Computed values

BiCsS2 in R-3m, rhombohedral by r²SCAN+rVV10 → volume per atom 30.1 Å³/atom
AlGa2Fe6 in P-3m1, trigonal by DFT-r2SCAN → volume per atom 12.4 Å³/atom
Ti2ThO6 in C2/c, monoclinic by DFT-HSE06 → volume per atom 12.1 Å³/atom; vs experiment: volume = 12.11 Å³/atom (diffraction)
Tl2AcCa in Fm-3m, cubic by DFT-r2SCAN → volume per atom 32.3 Å³/atom
CuBiTe2 in P3m1, trigonal by r²SCAN+rVV10 → volume per atom 29.2 Å³/atom
GaInS3 in P61, hexagonal by r²SCAN+rVV10 → volume per atom 23.3 Å³/atom
PS in Pbcn by r²SCAN+D4 → volume per atom 21.8 Å³/atom; vs experiment: PS (C2/c): volume = 23.57 Å³/atom (diffraction)
AlNaTe2 in I-42d, tetragonal by DFT-r2SCAN → volume per atom 33.9 Å³/atom
SrSn3Se4 in R3m by r²SCAN+rVV10 → volume per atom 28.5 Å³/atom
TiTe7S16 in R-3m, rhombohedral by HSE06+D3 → volume per atom 22.8 Å³/atom
TiCa2O4 in Fd-3m, cubic by DFT-r2SCAN → volume per atom 13.4 Å³/atom
La3Sb2Te in Immm by r²SCAN+rVV10 → volume per atom 34.4 Å³/atom
Cs2Si2Se5 in C2/c by r²SCAN+rVV10 → volume per atom 33.7 Å³/atom
CdSc2Se4 in Fd-3m by DFT-HSE06 → volume per atom 25.6 Å³/atom
AlSe in R-3m, rhombohedral by rev-vdW-DF2 → volume per atom 25.2 Å³/atom
CuSr2O2Cl in R-3m, rhombohedral by r²SCAN+rVV10 → volume per atom 20.9 Å³/atom; vs experiment: CuSr2O2Cl (P3121): volume = 21.34 Å³/atom (diffraction)
Cu5Pd2 in C2/c, monoclinic by DFT-r2SCAN → volume per atom 12.5 Å³/atom
PdPr2BaO5 in P4/mbm, tetragonal by DFT-r2SCAN → volume per atom 15.3 Å³/atom; vs experiment: volume = 15.03 Å³/atom (diffraction)
C15 Fe2Y by DFT-r2SCAN → volume per atom 16.6 Å³/atom
Ca2MnAlO5 in Ima2 by DFT-r2SCAN → volume per atom 11.9 Å³/atom; vs experiment: volume = 11.87 Å³/atom (diffraction)
Sc2Ba3O6 in I4/mmm, tetragonal by DFT-HSE06 → volume per atom 16.7 Å³/atom
Hf4CuGe4 in C2/m by DFT-r2SCAN → volume per atom 17.4 Å³/atom
CuV15C8 in Cm, monoclinic by DFT-r2SCAN → volume per atom 10.8 Å³/atom
SnCoDy in Pnma, orthorhombic by r²SCAN+rVV10 → volume per atom 20.5 Å³/atom; vs experiment: volume = 20.26 Å³/atom (diffraction)
GaInZnSe4 in I-4, tetragonal by r²SCAN+rVV10 → volume per atom 25.5 Å³/atom
SnCu2BaS4 in P3121, trigonal by DFT-HSE06 → volume per atom 23.4 Å³/atom
Ga31CrSb24As8 in Cm, monoclinic by r²SCAN+rVV10 → volume per atom 26.9 Å³/atom
Pd2NaS3 in P-3m1, trigonal by DFT-r2SCAN → volume per atom 20.4 Å³/atom
Li2W2O7 in P-1 by r²SCAN+rVV10 → volume per atom 12.1 Å³/atom; vs experiment: volume = 12.26 Å³/atom (diffraction)
PaSbO5 in C2/c, monoclinic by DFT-r2SCAN → volume per atom 14.1 Å³/atom
Ga3Cu2Ho3 in Cmcm, orthorhombic by DFT-r2SCAN → volume per atom 19.6 Å³/atom
Sr2ZnTeO6 in I4/m by DFT-r2SCAN → volume per atom 12.6 Å³/atom